crystal  symmetry  functional  remark  theoretical band gap [eV]  observed
KSi2N3  Cmc21  HSE06 hybrid DFT  -  5.06  -
TlSe3Cl  P2, monoclinic  G0W0 with spin-orbit coupling  -  2.37  -
Zn4TeCl6  P63mc  HSE06 hybrid DFT  -  4.61  -
ScGaO2(OH)2  Pm, monoclinic  r2SCAN+rVV10  -  4.41  -
Sc2GeI2  R-3m, rhombohedral  HSE06 hybrid DFT  -  0.41  -
Sr2PtBr2  R-3m, rhombohedral  rev-vdW-DF2  -  1.83  -
CaCO3  P21  HSE06 hybrid DFT  -  6.95  -
Na2BaAg2Se3  P-4m2, tetragonal  HSE06 hybrid DFT  -  1.60  -
CaBeZnAs2  P3m1, trigonal  GW (G0W0@r2SCAN)  -  1.65  -
Rb3Zn3H2F7  Pmmm, orthorhombic  HSE06 hybrid DFT  -  3.85  -
Ca4SmO(BO3)3  Cm  HSE06 hybrid DFT  4f levels left out  6.16  -
RuSi4P4  P1, triclinic  an optimally tuned hybrid with spin-orbit coupling  -  1.84  optical gap 1.9 eV (at an unstated temperature, by diffuse reflectance)
HgSeO2F  P-1, triclinic  HSE06 hybrid DFT  -  4.36  -
BaTi2SnO6  R3m  HSE06 hybrid DFT  -  2.60  -
NaSr2N  P-3m1  r2SCAN meta-GGA  -  0.00  -
disodium disulfate  P-1, triclinic  HSE06 hybrid DFT  -  7.39  -
LiBiSe2  R-3m, rhombohedral  DD-r2SCANH with spin-orbit coupling  -  0.97  -
MgNiF6  R-3, rhombohedral  HSE06 hybrid DFT  -  4.17  -
Na4TiS4  I-42m  HSE06 hybrid DFT  -  3.57  -
AgMoO2(AsO4)  Pnma  HSE06 hybrid DFT  -  3.17  -
NaBaOsH7  C2221, orthorhombic  GW (G0W0@r2SCAN)  -  4.74  -
SrPdSi  P213, cubic  r2SCAN meta-GGA  -  0.00  -
RbKSe  Pnma, orthorhombic  HSE06 hybrid DFT  -  3.00  -
double perovskite barium lutetium tantalate  -  GW (G0W0@r2SCAN)  -  5.49  -
Ca2SbI  R-3m, rhombohedral  DD-r2SCANH with spin-orbit coupling  -  1.99  -
LaBi2Te2I5  Pm  r2SCAN meta-GGA  -  1.51  -
ZnGa2ZrN4  R3m  HSE06 hybrid DFT  -  2.84  -
Ba2ThPoO6  R-3  DD-r2SCANH with spin-orbit coupling  -  3.62  -
cubic double perovskite strontium aluminum niobate  -  DD-r2SCANH with spin-orbit coupling  -  5.46  -
rock salt silver(I) bromide  -  an optimally tuned hybrid with spin-orbit coupling  -  2.78  band gap 2.68 eV
AgInSn2S4  C2/m  HSE06 hybrid DFT  -  1.10  -
TlTcO4  P21/c  HSE06 hybrid DFT  -  3.24  -